Calculated properties

Crystal & Space group & Case & Functional & Calculated band gap [eV] & lab value \\
\hline
Ga4SeS3 & P3m1, trigonal & (0001) biaxial strain, ε = +1.5% & HSE06@PBE & 1.85 & - \\
SnO2 & P6222 & - & DFT (r2SCAN) & 2.45 & SnO2 (rutile, P42/mnm): band gap 3.8 eV (powder, UV-vis-NIR diffuse reflectance) \\